DFT results

## smithsonite (ZnCO3) (space group R-3c)
DFT-LDA results
average volume per atom: 8.9 A^3/atom
measured: volume = 9.39 Å³/atom (diffraction)

## Au<sub>2</sub>Hf (space group I4/mmm, No. 139)
AM05 results
average volume per atom: 17.8 A^3/atom

## Al<sub>2</sub>MgO<sub>4</sub> spinel
optB86b-vdW results
formation enthalpy: -3.18 eV atom⁻¹
measured: formation enthalpy = -2299 kJ/mol (298 K, NIST-JANAF thermochemical tables)

## Pd<sub>2</sub>Si (space group P-62m, No. 189)
r2SCAN meta-GGA results
speed of sound for longitudinal waves: 5.26 km/s
v<sub>T</sub>: 2.36 km/s
T<sub>Debye</sub>: 318 K
measured: Debye temperature = 337 K (calorimetric, low-temperature specific heat)